Calculated properties

We ran DFT (PBEsol) on hexagonal CaAuAs (P6$_3$/mmc) (biaxially strained by +2% in the (10-10) plane) and found that its cell parameter along the c axis is 8.016 Å, its mass density is 7.707 g/cm^3, its average nearest-neighbour interatomic distance is 2.751 Å, its shortest Au–X distance (X in the first shell) is 2.535 Å, its largest Au–ligand distance in the first coordination shell is 2.545 Å and its strain component in the direction normal to (10-10) is -1.320 %. As measured, unstrained CaAuAs (hexagonal, P63/mmc) has a = 4.378, c = 7.939 Å (powder XRD).
We ran PBE+D3(BJ) on rhombohedral Bi$_3$Se$_4$ (R-3m) (+0.8% [11-20] uniaxial strain) and found that its cell parameter along the c axis is 37.00 Å, its mass density is 7.912 g/cm^3, its average nearest-neighbour interatomic distance is 2.899 Å, its shortest Bi–X distance (X in the first shell) is 2.849 Å, its largest Bi–ligand distance in the first coordination shell is 3.153 Å and its mean transverse normal strain is -0.461 %. When unstrained Bi3Se4 (R-3m) is measured, a = 4.29, c = 41.1 Å.
When trigonal AuCdSn$_2$ (P-3m1) (biaxially strained by +1.5% in the (10-10) plane) is calculated with DFT (PBEsol), the cell parameter along the c axis is 5.693 Å, the mass density is 9.161 g/cm^3, the average nearest-neighbour interatomic distance is 2.833 Å, the shortest Sn–X distance (X in the first shell) is 2.829 Å, the largest Sn–ligand distance in the first coordination shell is 3.088 Å and the strain component in the direction normal to (10-10) is -1.741 %.
We ran rev-vdW-DF2 on tetragonal zinc oxide (P4/mmm) (remark: doubtful) and found that its cell parameter along the c axis is 3.571 Å.
We ran DFT (PBEsol) on rhombohedral Zr$_3$Mo$_3$GaSn (R3) (+0.75% [1-100] uniaxial strain) and found that its cell parameter along the c axis is 8.970 Å, its mass density is 8.660 g/cm^3, its average nearest-neighbour interatomic distance is 2.648 Å, its shortest Sn–X distance (X in the first shell) is 2.885 Å, its largest Sn–ligand distance in the first coordination shell is 3.008 Å and its mean transverse normal strain is -0.281 %.
When rhombohedral Cu$_2$Sc$_3$GaO$_8$ (R-3m) (biaxially strained by +3% in the (11-20) plane) is calculated with DFT (PBE), the cell parameter along the c axis is 15.22 Å, the mass density is 4.472 g/cm^3, the average nearest-neighbour interatomic distance is 2.038 Å, the shortest Cu–X distance (X in the first shell) is 2.012 Å, the largest Cu–ligand distance in the first coordination shell is 2.237 Å and the strain component in the direction normal to (11-20) is -2.727 %.
When tetragonal Hf$_3$ZrSi$_4$S$_4$ (I4mm) (biaxially strained by -1.6% in the (100) plane) is calculated with DFT (PBE), the cell parameter along the c axis is 15.98 Å, the mass density is 7.284 g/cm^3, the average nearest-neighbour interatomic distance is 2.561 Å, the shortest S–X distance (X in the first shell) is 2.610 Å, the largest S–ligand distance in the first coordination shell is 3.163 Å and the strain component in the direction normal to (100) is 0.865 %.
When β-tridymite SiO2 (P63/mmc) (-1.2% uniaxial strain along [11-20]) is calculated with r2SCAN meta-GGA, the cell parameter along the c axis is 8.561 Å, the mass density is 1.976 g/cm^3, the average nearest-neighbour interatomic distance is 1.600 Å, the shortest O–X distance (X in the first shell) is 1.599 Å, the largest O–ligand distance in the first coordination shell is 1.602 Å and the mean transverse normal strain is 0.394 %. As measured, unstrained SiO2 (high tridymite, P63/mmc) has a density of 2.2 g/cm³ (given as specific gravity). As measured, unstrained SiO2 (tridymite 2H, P63/mmc) has a = 5.046, c = 8.236 Å.